DFT results

Task: estimate the HSE result for Ag2CdSiTeSe3 (space group Cm).
Answer: calculated direct band gap 1.25 eV, calculated band gap including spin-orbit coupling 1.17 eV, theoretical density 5.48 g/cc and energy relative to competing phases 39 meV atom⁻¹

Q: What does HSE give for C-type neodymia (remark: 4f levels left out)?
A: The calculated direct band gap is 5.17 eV and the calculated band gap including spin-orbit coupling is 5.10 eV.
When Nd2O3 (C-form, Ia-3) is measured, the optical gap is 4.0 eV (film, 298 K, UV absorption edge). When Nd2O3 (Ia-3) is measured, the optical gap is 4.8 eV (give or take 0.1, at an unstated temperature, by spectroscopic ellipsometry, on an epitaxial film).

Task: estimate the HSE result for CsCuO (space group I4/mmm, #139).
Answer: calculated direct band gap 2.41 eV and calculated band gap including spin-orbit coupling 2.40 eV

Q: What does r²SCANh give for Ag2Ga2Se3S (space group C2)?
A: The calculated direct band gap is 1.68 eV, the calculated band gap including spin-orbit coupling is 1.65 eV, the theoretical density is 5.43 g/cc and the energy relative to competing phases is 2 meV atom⁻¹.

Q: What does HSE give for In$_3$AsO$_7$ (space group C222$_1$, #20)?
A: The calculated direct band gap is 2.77 eV and the calculated band gap including spin-orbit coupling is 2.52 eV.

Q: What does HSE give for Be$_2$Sn$_2$AsP$_3$ (space group C2, #5)?
A: The calculated direct band gap is 1.61 eV and the calculated band gap including spin-orbit coupling is 1.44 eV.

Task: estimate the HSE result for Zn$_2$GaO$_2$N (space group Cmc2$_1$, #36).
Answer: calculated direct band gap 2.64 eV

Q: What does HSE give for CuZn2AlSe4 (space group I-4)?
A: The calculated direct band gap is 2.20 eV and the calculated band gap including spin-orbit coupling is 2.11 eV.